{"formula": "cubic barium metastannate", "sg": "Pm-3m", "case": "uniaxial strain ε = +0.5% along [001]", "measured": "unstrained BaSnO3 (Pm-3m): volume = 13.87 Å³/atom (diffraction)", "xc": "CHGNet 0.3.0+D3(BJ) (machine-learned potential)", "atomic volume [Å³/atom]": 14.4}
{"formula": "In2GaAlO6", "sg": "P-6m2", "xc": "GGA-PBE", "static relative permittivity": 11.9}
{"formula": "tetragonal SnSiC2", "sg": "P-4m2", "case": "biaxial ε∥ = -0.5%, (100) plane", "xc": "PET-OMat-S (machine-learned potential)", "atomic volume [Å³/atom]": 13.1}
{"formula": "rhombohedral MgZnHf2O6", "sg": "R3", "case": "biaxial ε∥ = -0.8%, (0001) plane", "xc": "r²SCAN", "strain-induced change in total energy [meV atom⁻¹]": 1.983, "average of the two in-plane principal stresses (tension taken as positive) [GPa]": -3.296}
{"formula": "trigonal In2AsSb", "sg": "P3m1", "xc": "GGA-PBEsol", "lowest zone-center optical phonon frequency (negative if imaginary) [cm^-1]": 32.38}
{"formula": "Na5ClBr4", "sg": "I4/mmm", "xc": "GGA-PBE", "remark": "doubtful", "mh* (harmonic average over directions) [m_e]": 1.253}
{"formula": "monoclinic AgH4GaO4", "sg": "P2/m", "case": "pressure: 1 GPa", "xc": "PBE+D3(BJ)", "remark": "doubtful: the differences between the cells may be largely numerical noise or rounding", "electron band mass [m_e]": 0.37}
{"formula": "cubic Lu3ScS4", "sg": "Pm-3m", "xc": "GGA-PBE", "lowest zone-center optical phonon frequency (negative if imaginary) [cm^-1]": 66.93}